formula & symmetry & method & result & observed \\
\hline
Ba$_{2}$ScNbO$_{6}$ & P4/mmm & GGA-PBEsol & stiffness matrix element C33 269.6 GPa; stiffness matrix element C44 87.23 GPa & - \\
LiScF$_{4}$ & R$\bar{3}$m & GGA-PBE & stiffness matrix element C33 76.32 GPa; stiffness matrix element C44 32.11 GPa; polycrystalline Poisson's ratio ν (Hill average) 0.335; polycrystalline longitudinal elastic wave velocity v$_{l}$ 5.572 km/s; transverse wave speed c$_{T}$ in a polycrystalline solid 2.775 km/s; Debye temperature (elastic) 410.8 K & - \\
1T-HfS$_{2}$ & P$\bar{3}$m1 & DFT-LDA & stiffness matrix element C33 50.09 GPa; stiffness matrix element C44 15.69 GPa; polycrystalline Poisson's ratio ν (Hill average) 0.203 & - \\
Pb$_{2}$CdSe$_{3}$ & P$\bar{3}$m1 & RPBE & stiffness matrix element C33 67.25 GPa; stiffness matrix element C44 23.21 GPa; polycrystalline Poisson's ratio ν (Hill average) 0.311; polycrystalline longitudinal elastic wave velocity v$_{l}$ 3.113 km/s; transverse wave speed c$_{T}$ in a polycrystalline solid 1.631 km/s; Debye temperature (elastic) 176.2 K & - \\
NaAgF$_{2}$ & P4/mmm & GGA-PBEsol & stiffness matrix element C33 102.9 GPa; stiffness matrix element C44 12.93 GPa; polycrystalline Poisson's ratio ν (Hill average) 0.388; polycrystalline longitudinal elastic wave velocity v$_{l}$ 4.042 km/s; transverse wave speed c$_{T}$ in a polycrystalline solid 1.728 km/s; Debye temperature (elastic) 241.8 K & - \\
TaP & P$\bar{6}$m2 & GGA-PBEsol & stiffness matrix element C33 447.9 GPa; stiffness matrix element C44 215.5 GPa; polycrystalline Poisson's ratio ν (Hill average) 0.243; polycrystalline longitudinal elastic wave velocity v$_{l}$ 5.899 km/s; transverse wave speed c$_{T}$ in a polycrystalline solid 3.436 km/s; Debye temperature (elastic) 455.1 K & - \\
C$_{3}$Si & P$\bar{4}$m2 & r²SCAN & stiffness matrix element C33 699.8 GPa; stiffness matrix element C44 320.7 GPa; polycrystalline Poisson's ratio ν (Hill average) 0.135; calculated Vickers hardness (empirical relation) 42.04 GPa; polycrystalline longitudinal elastic wave velocity v$_{l}$ 14.08 km/s; transverse wave speed c$_{T}$ in a polycrystalline solid 9.147 km/s & - \\
alpha-Ti & - & r²SCAN & stiffness matrix element C33 196.8 GPa; stiffness matrix element C44 51.64 GPa & C33 181 GPa (hcp alpha, single crystal, ultrasonic), C44 46.7 GPa (single crystal, 300 K) \\
ThGa$_{2}$C & R$\bar{3}$m & GGA-PBEsol & stiffness matrix element C33 114.1 GPa; stiffness matrix element C44 18.15 GPa; polycrystalline Poisson's ratio ν (Hill average) 0.323; polycrystalline longitudinal elastic wave velocity v$_{l}$ 4.185 km/s; transverse wave speed c$_{T}$ in a polycrystalline solid 2.142 km/s; Debye temperature (elastic) 269.7 K & - \\
Zn$_{3}$S$_{2}$Se & I$\bar{4}$m2 & PBE+D3(BJ) & stiffness matrix element C33 95.98 GPa; stiffness matrix element C44 42.66 GPa; polycrystalline Poisson's ratio ν (Hill average) 0.313; polycrystalline longitudinal elastic wave velocity v$_{l}$ 4.976 km/s; transverse wave speed c$_{T}$ in a polycrystalline solid 2.598 km/s; Debye temperature (elastic) 315.6 K & - \\
ordered MgSn$_{0.5}$Si$_{0.5}$O$_{3}$ & R3 & r²SCAN & stiffness matrix element C33 279.4 GPa; stiffness matrix element C44 85.56 GPa; polycrystalline Poisson's ratio ν (Hill average) 0.256; polycrystalline longitudinal elastic wave velocity v$_{l}$ 8.030 km/s; transverse wave speed c$_{T}$ in a polycrystalline solid 4.601 km/s; Debye temperature (elastic) 707.6 K & - \\
Ba$_{3}$ZrPb$_{2}$O$_{9}$ & P$\bar{3}$m1 & r²SCAN & stiffness matrix element C33 235.4 GPa; stiffness matrix element C44 84.43 GPa & - \\